First-principles data

HSE06 hybrid DFT run on Rh5PtNi4 in P3m1, -3.6% uniaxial strain along [0001] finished: theoretical bandgap energy = 0.00 eV
GGA-PBEsol run on InIr₄Ca₂Ge₃ in P4̄m2, #115 finished: theoretical bandgap energy = 0.00 eV
CAM-B3LYP run on SnLi₄SiS₆ in Cm, #8 finished: theoretical bandgap energy = 5.35 eV
HSE06 hybrid DFT run on GeSiO4 in Cmmm finished: theoretical bandgap energy = 5.38 eV
HSE06 hybrid DFT run on Hg₄SeS₃ in Cmmm, #65 finished: theoretical bandgap energy = 0.00 eV
HISS run on TaP in I41md, -1.5% biaxial strain in the (100) plane finished: theoretical bandgap energy = 0.00 eV [experiment: unstrained TaP (I41md): band gap 0 eV (metallic, no gap)]
GW (G₀W₀@PBE) run on AlInCu₂O₄ in P2/m, #10 finished: theoretical bandgap energy = 2.30 eV
HSE06 hybrid DFT run on InSc₂YN₄ in Pmmm, #47 finished: theoretical bandgap energy = 1.73 eV
GGA-PBEsol run on UO₃ in P6/mmm, #191 finished: theoretical bandgap energy = 0.40 eV [experiment: UO3 (phase not stated): band gap 2.3 eV]
HSE06 hybrid DFT run on SnPb₂S₃ in Immm, #71, initial space group Imm2 finished: theoretical bandgap energy = 0.41 eV
PBE0 run on GaTlSSe in P6₃mc, #186 finished: theoretical bandgap energy = 1.43 eV
r2SCAN+SOC run on Lu₂AsBi in P4/nmm, #129 finished: theoretical bandgap energy = 0.00 eV